Compound & Space group & Case & Functional & Remark & Result & observed \\
\hline
GaAl$_{2}$N$_{3}$ & Imm2, orthorhombic & under uniaxial strain of -0.75% in the [001] direction & HSE06 hybrid DFT & - & theoretical smallest direct gap 4.636 eV & GaAl2N3 (alloy, P63mc): band gap 4.87 eV (film, optical transmittance and reflectance) \\
SiC & P4$_{2}$/mnm, tetragonal & under uniaxial strain of -1% in the [100] direction & GW (G0W0@r2SCAN) & - & theoretical band gap 3.12 eV & unstrained SiC (4H, P63mc): band gap 3.3 eV (approximate) \\
Cu2SnO2 & C2/c & - & r2SCAN+rVV10 & - & hole mass (harmonic mean over directions) 0.886 m_e & - \\
AgGaGeO$_{4}$ & I-4, tetragonal & - & HISS & - & theoretical band gap 3.84 eV & - \\
In4Sb3Se & I-42m & - & DFT-LDA & - & density of states within about 0.4 eV of the Fermi level 0.291 states/eV per atom & - \\
Sc$_{4}$O$_{4}$IBr$_{3}$ & Cm, monoclinic & - & rVV10 & doubtful: the cell and its end members may not have kept one structure & energy of mixing from ScOI and ScOBr in the C2/m structure 8.716 meV/atom & - \\
Tl$_{2}$CuAgS$_{2}$ & P-4m2, tetragonal & - & r2SCAN+SOC & doubtful: it includes the strain energy of another functional's geometry & energy of mixing from TlCuS and TlAgS in the P4/nmm structure 50.27 meV/atom & - \\
CaLa$_{2}$AgAl$_{3}$Ge$_{2}$ & Amm2, orthorhombic & - & r2SCAN+SOC & - & volume 22.7 Å³/atom & - \\
SrHN & I4mm & - & r2SCAN meta-GGA & - & hole mass (harmonic mean over directions) 0.889 m_e & - \\
Hf$_{2}$PdIr & Fm-3m, cubic & using the Hf$_{2}$MnIr cell parameters & DFT-LDA & - & density of states within about 0.2 eV of the Fermi level 0.723 states/eV per atom & - \\
SrAlAuS$_{3}$ & Cmcm, orthorhombic & - & r2SCAN+SOC & - & formation energy -1.19 eV/atom & - \\
Au2B & P63/mmc & on the lattice of Pt2B & r2SCAN meta-GGA & - & density of states within about 0.2 eV of the Fermi level 0.296 states/eV per atom; Drude plasma energy (mean over directions) 7.587 eV; Drude plasma energy (in the basal plane) 6.846 eV; Drude plasma energy (along c) 8.883 eV; resistivity times mean free path, ρλ (mean over directions) 9.013 10⁻¹⁶ Ω m²; resistivity times mean free path, ρλ (in the basal plane) 9.856 10⁻¹⁶ Ω m² & - \\
Cs$_{2}$SrMnBr$_{6}$ & P-3m1, trigonal & - & PET-OMat-S (machine-learned potential) & - & formation energy -1.76 eV/atom & - \\
Na$_{2}$AlI$_{3}$ & Immm, orthorhombic & - & DFT (PBEsol) & - & lowest optical phonon at the zone centre (negative if imaginary) 25.05 cm⁻¹; mean electronic relative permittivity 5.706; long-wavelength refractive index (mean over directions) 2.389 & - \\
Zr3MoC2N2 & P-6m2 & - & DFT (PBEsol) & without LO-TO splitting & highest zone-center phonon frequency 705 cm-1 & - \\
Ca8SeSTe6 & Pmm2, #25 & - & r2SCAN meta-GGA & - & formation energy -1.88 eV/atom & - \\